orthorhombic Al3NPAs(010) slab (Imm2), 7.4 Å slab by DFT (PBEsol) => computed lowest direct bandgap 0.663 eV
hexagonal lithium chloride (P63mc) by DFT (PBE) => computed lowest direct bandgap 5.921 eV; vs experimental value: LiCl (NaCl structure, Fm-3m): band gap 9.4 eV
monoclinic hafnium titanate(110) slab (C2/m), 10.9 Å slab by DFT (PBE) => computed lowest direct bandgap 3.276 eV
hexagonal indium monosulfide (P63/mmc), isolated sheet, 4-layer-thick film by HSE06 hybrid DFT => computed lowest direct bandgap 1.954 eV; vs experimental value: bulk InS (β, orthorhombic): smallest direct gap 2.58 eV
pyrite-type CdSe2(001) slab (Pa-3), 13.5 Å slab by DFT (PBEsol) => computed lowest direct bandgap 0.760 eV
3R-molybdenum ditelluride (R3m), isolated sheet, 3-layer-thick film by HSE06@PBE => computed lowest direct bandgap 1.473 eV; vs experimental value: MoTe2 (P63/mmc): smallest direct gap 1.06 eV (roughly, as the A exciton's energy, at an unstated temperature, by spectroscopic ellipsometry, on exfoliated multilayer flakes)
SrH2 (Fm-3m), (110) surface, 10.4 Å film by HSE06@PBE => computed lowest direct bandgap 2.414 eV
In3Al2P3As2 (R3m) by DFT (PBE) => computed lowest direct bandgap 0.496 eV